DFT results

Compound, Space group, Method, Remark, Highest Γ-point phonon frequency [cm^-1], experiment
trigonal Se, P3221, PET-MAD-S 1.6+D3(BJ) (machine-learned potential), doubtful: it relaxed to a cell whose proportions differ from the given one's by over 8%; without LO-TO splitting, 219, "highest zone-centre phonon = 233 cm⁻¹ (trigonal, vibrational spectroscopy)"